DFT results

Formula	Symmetry	System	Theory	Remark	Result	observed
CSi5	Imm2	-	DFT-PBE	-	average volume per atom 16.8 Å³ per atom	-
NbNi3	I4/mmm	P = 6 GPa	DFT-PBEsol	-	average volume per atom 11.6 Å³ per atom	NbNi3 (I4/mmm) at ambient pressure: volume = 12.14 Å³/atom (diffraction)
ordered W0.5Mo0.5NCl	P-6m2	-	vdW-DF-cx	-	average volume per atom 13.6 Å³ per atom	-
Na6ZnS4	P6_3mc	-	DFT-r2SCAN	-	average volume per atom 21.3 Å³ per atom	-
ordered Hg0.5Zn0.5S0.5Se0.5	R3m	(0001) biaxial strain, ε = +3%	Stillinger-Weber (force field)	-	average volume per atom 24.8 Å³ per atom	-
Na2SnHfO4	Cm	-	vdW-DF-cx	-	theoretical bandgap 0.46 eV	-
YFe5	P6/mmm	-1% biaxial strain in the (0001) plane	PW91	-	D(E) averaged from about 0.2 eV below to about 0.2 eV above EF 0.861 states/eV per atom; spin polarization near the Fermi level 2.87 %; maximum local spin moment 1.958 Bohr magnetons	-
CuAu-ordered GaP0.5As0.5	-	(001) biaxial strain, ε = +0.8%	MACE-MPA-0 (machine-learned potential)	-	average volume per atom 22.4 Å³ per atom	-
cubic diamond (carbon)	-	(111) biaxial strain, ε = +1%	DFT-PBE	-	lowest q = 0 optical phonon frequency ν_opt (minus sign if imaginary) 1262 1/cm	-
ordered Al0.6Ga0.4P0.6Sb0.4	R3m	-	DFT-r2SCAN	doubtful: the gap is so narrow that the bands may be inverted	directionally averaged hole effective mass (harmonic mean) 0.198 m_e	-
spinel zinc indate	Fd-3m	-	optB88-vdW	doubtful: it includes the strain energy of another functional's geometry	formation energy per atom -1.70 eV/atom	-
magnesium metagermanate (MgGeO3)	R3m	-	DFT (LDA)	-	formation energy per atom -1.96 eV/atom	MgGeO3 (phase not stated): formation enthalpy = -1208.3 kJ/mol (298 K)
zinc blende gallium(III) arsenide	-	-3% equibiaxial strain in (001), other strain components zero	DFT-PBEsol	-	lowest q = 0 optical phonon frequency ν_opt (minus sign if imaginary) 286.3 1/cm	-
SrMgSe2	R-3m	-	r2SCAN+D3(BJ)	-	theoretical lowest direct bandgap 3.148 eV	-
ordered Bi2Se0.75S0.25	P3m1	-	PBE+D3(BJ)	-	unit-cell edge length a 4.155 Å; unit-cell parameter c 23.90 Å; theoretical density 9.018 g/cm3; mean nearest-neighbour (NN) spacing 3.003 Å	-
BaMg2P2	P-3m1	+1.2% biaxial strain in the (10-10) plane	DFT-PBE	-	static εr 17.0	-